HSE06+D3(BJ)-ATM run on lanthanum fluoride (LaF3) (space group Pnma) finished: theoretical bandgap energy = 9.65 eV [lab value: LaF3 (P-3c1): band gap 11.2 eV (at an unstated temperature)]
LDA run on ordered Si0.5Ge0.5 (space group Imm2) finished: volume = 20.6 Å3/atom
LDA run on zinc-blende CdTe (space group F-43m) finished: volume = 32.6 Å3/atom [lab value: volume 34.01 Å³/atom (diffraction)]
PBE run on GaAlO3 (space group R3c), -1% [0001] uniaxial strain finished: theoretical lowest direct band-gap energy E_dir = 3.798 eV [lab value: GaAlO3 (alloy, R-3c): band gap 6.45 eV (film, XPS energy-loss onset)]
SevenNet-l3i5 (machine-learned potential) run on Ti3CoSi8 (space group Pm-3m) (remark: without LO-TO splitting) finished: highest phonon wavenumber at q = 0 (without LO–TO splitting) = 375 cm^-1
MACE-MPA-0+D3(BJ) (machine-learned potential) run on Ga4Al2P3Sb3 (space group Pmm2) finished: lowest zone-centre optic mode frequency (negative when imaginary) = 47.80 cm^-1
MACE-MPA-0+D3(BJ) (machine-learned potential) run on CdZnS2 (space group P-4m2) finished: energy difference ΔE with respect to the R3m phase = -16.07 meV atom⁻¹
PBEsol run on LiGdSe2 (space group R-3m) finished: orientationally averaged effective hole mass (harmonic average) = 0.493 m_e, maximum spin magnetic moment on a single atom = 6.773 μ_B